Task: estimate the r²SCAN+rVV10 result for C18H10Cl2N2 (P21/c).
Answer: average volume per atom 10.0 A^3/atom
Experimentally, it has a volume of 10.05 Å³/atom (113 K, diffraction).

Q: What does r²SCAN+rVV10 give for Ag1 Cs1 K1 Sb1 (P21/m)?
A: The average volume per atom is 36.8 A^3/atom.

Task: estimate the r²SCAN result for Au4 Er1 (I4/m).
Answer: average volume per atom 18.8 A^3/atom

Q: What does r²SCAN+rVV10 give for Ir1 Sn1 Te4 (C2/m)?
A: The average volume per atom is 27.8 A^3/atom.

Task: estimate the r²SCAN result for In3 Pd1 Rh2 (P-3m1).
Answer: average volume per atom 16.8 A^3/atom

Task: estimate the r²SCAN+rVV10 result for C10H8N6Se2Zn (Cmce).
Answer: average volume per atom 12.0 A^3/atom

Task: estimate the r²SCAN result for Cu2 Ni1 O2 (C2/c).
Answer: average volume per atom 12.4 A^3/atom

Q: What does r²SCAN+rVV10 give for Nb1 Sb1 Se4 (C2/m)?
A: The average volume per atom is 25.4 A^3/atom.

Task: estimate the r²SCAN result for BaSrEuBiO6 (P-1).
Answer: average volume per atom 15.8 A^3/atom

Q: What does r²SCAN+rVV10 give for Ac1 Ag1 Ra1 Te3 (Cmcm)?
A: The average volume per atom is 36.8 A^3/atom.

Task: estimate the r²SCAN result for Al1 Ga2 Sc1 (P4/mmm).
Answer: average volume per atom 16.8 A^3/atom

Q: What does r²SCAN+rVV10 give for Tl2CrZr2Se6 (C2/m)?
A: The average volume per atom is 26.8 A^3/atom.

Task: estimate the r²SCAN result for CaAg2Au (P21/c).
Answer: average volume per atom 21.1 A^3/atom

Task: estimate the r²SCAN result for ScMgZrCu (P4mm).
Answer: average volume per atom 19.7 A^3/atom

Q: What does r²SCAN give for La2RhGa2 (C2/m)?
A: The average volume per atom is 23.5 A^3/atom.

Task: estimate the r²SCAN result for Na2PbTcF8 (P2/m).
Answer: average volume per atom 14.5 A^3/atom